Formula & System & Functional & Result & experimental value \\
\hline
ST12 carbon & - & non-SCC DFTB (tight binding) & bulk modulus 384 GPa & C (diamond, Fd-3m): bulk modulus = 442 GPa \\
α-aluminium hydride & at p = 3 GPa & GW (G0W0@PBE) & theoretical smallest direct gap 4.888 eV & AlH3 (R-3c) at ambient pressure: optical gap = 3.72 eV (powder, UV-vis diffuse reflectance absorption edge) \\